PBEsol predicts that sodium lanthanum titanate (NaLaTi2O6) [P4/mmm, no. 123] has a V/N of 11.6 Å³ per atom. optB88-vdW predicts that Zr2FeAu3 [R-3m, no. 166] (remark: doubtful) has a V/N of 18.1 Å³ per atom. PBEsol gives MgZn2O3 [I-4m2] a lowest zone-center optical phonon frequency (negative if imaginary) of 117.8 1/cm. WC gives La2ScTiO6 [Pm, no. 6] (constrained to the La2LuScO6 lattice) a density of states within about 0.2 eV of the Fermi energy of 0.292 states/eV per atom, a spin polarisation near the Fermi level of 89.72 % and a maximum site-projected spin moment of 0.718 μ_B. In experiments on unstrained BN (F-43m), the volume is 5.91 Å³/atom (diffraction). LDA predicts that BN [Fmm2] (-1.5% biaxial strain in the (010) plane) has a V/N of 8.6 Å³ per atom. r²SCAN gives calcite-type ScBO3 [R-3c] a calculated Eg of 4.74 eV. PET-OMat-S (machine-learned potential) predicts that Ru2Si [Pnma, no. 62] (biaxially strained by +2% in the (100) plane, cell otherwise fixed) has a ΔE vs. the undeformed cell of 18.70 meV atom⁻¹ and an avg. in-plane stress (+ = tension) of 10.81 GPa. PET-OMat-S (machine-learned potential) gives MgLiSn [F-43m] a lowest zone-center optical phonon frequency (negative if imaginary) of 158.4 1/cm. PBE predicts that GaAl5PSb4As [Pm, no. 6] (biaxially strained by +1.5% in the (100) plane, cell otherwise fixed) has a harmonic mean of the directional hole effective masses of 0.139 mₑ, a ΔE vs. the undeformed cell of 4.938 meV atom⁻¹ and an avg. in-plane stress (+ = tension) of 1.896 GPa. PBEsol gives a two-dimensional structure of WMoS2Se2 a calculated Eg of 1.75 eV. LDA predicts that LiCdF3 [Pm-3m, no. 221] has an elastic stiffness coefficient c44 of 42.13 GPa, a Poisson's ratio (Hill) of 0.308, a polycrystalline longitudinal elastic wave velocity vl of 5.538 km/s, a transverse sound velocity vt of the polycrystalline aggregate of 2.916 km/s and a θD from the mean sound velocity of 460.9 K. HSE06@PBE predicts that GeSiN2O [P2_1, no. 4] (+1.5% isotropic strain within the (100) plane) has a calculated smallest direct gap of 4.944 eV. r²SCAN gives YAlGa2N4 [I-4, no. 82] (under uniaxial strain of +1.6% in the [001] direction, other dimensions fixed) a harmonic mean of the directional hole effective masses of 1.812 mₑ, a ΔE vs. the undeformed cell of 1.855 meV atom⁻¹ and a uniaxial stress (+ tensile, − compressive) of 3.150 GPa. PET-OMat-S (machine-learned potential) gives ZrWC [P3m1, no. 156] an enthalpy of formation of -0.39 eV atom⁻¹. In the lab, unstrained SrTiO3 (cubic perovskite, Pm-3m) shows a highest zone-centre phonon of 546 cm⁻¹ (earlier experimental reports). r2SCAN+rVV10 predicts that cubic SrTiO3 [Pm-3m] (+1% uniaxial strain along [110]) (remark: without LO-TO splitting) has a highest-frequency Γ mode without LO–TO splitting of 543 1/cm. MACE-MPA-0 (machine-learned potential) gives FeCoNi2 [Pmm2] (-1% uniaxial strain along [001]) a ΔE vs. the undeformed cell of 0.803 meV atom⁻¹ and a uniaxial stress (+ tensile, − compressive) of -2.338 GPa. PBEsol predicts that HfNb2 [Fd-3m, no. 227] has a lowest zone-center optical phonon frequency (negative if imaginary) of 91.63 1/cm. LDA predicts that AlB2-type NbB2 [P6/mmm] has a density of states within about 0.2 eV of the Fermi energy of 0.333 states/eV per atom and a Fermi velocity averaged over the Fermi surface of 8.325 10⁵ m/s. Measurements on NaBr (Fm-3m) find a C44 of 9.7 GPa (rock-salt, single crystal, 293 K), a Poisson's ratio of 0.27 (single crystal, 300 K, isotropic average of handbook single-crystal elastic constants), a longitudinal speed of sound of 3.284 km/s (298 K), a transverse speed of sound of 1.912 km/s (NaCl structure, polycrystal, derived from elastic constants and density, VRH average) and a Debye temperature of 225 K (rocksalt, calorimetric, low-temperature limit). PBEsol gives rock-salt NaBr [Fm-3m] an elastic stiffness coefficient c44 of 9.34 GPa, a Poisson's ratio (Hill) of 0.263, a polycrystalline longitudinal elastic wave velocity vl of 3.400 km/s, a transverse sound velocity vt of the polycrystalline aggregate of 1.928 km/s and a θD from the mean sound velocity of 215.3 K. PBEsol predicts that CrS2 [Fd-3m] (spins alternating (001) planes) has a volumetric mass density of 3.973 g/cc and a mean nearest-neighbour (NN) spacing of 2.307 Å. SevenNet-l3i5 (machine-learned potential) predicts that Ba2RuNbO6 [P4/mmm, no. 123] (+3% isotropic strain within the (001) plane) has a ΔE vs. the undeformed cell of 23.43 meV atom⁻¹ and an avg. in-plane stress (+ = tension) of 8.650 GPa. PBE predicts that WMoO6 [Cmm2] (-1% uniaxial strain along [100]) (remark: doubtful) has an electron effective mass of 0.41 mₑ. PBE+rVV10L gives Ge3Hf3N8 [Pm, no. 6] (remark: doubtful) a harmonic mean of the directional hole effective masses of 1.361 mₑ. PBE predicts that KAuMnS2 [I-4m2, no. 119] (remark: not the ground state; doubtful: it includes the strain energy of another functional's geometry) has an enthalpy of formation of -0.53 eV atom⁻¹.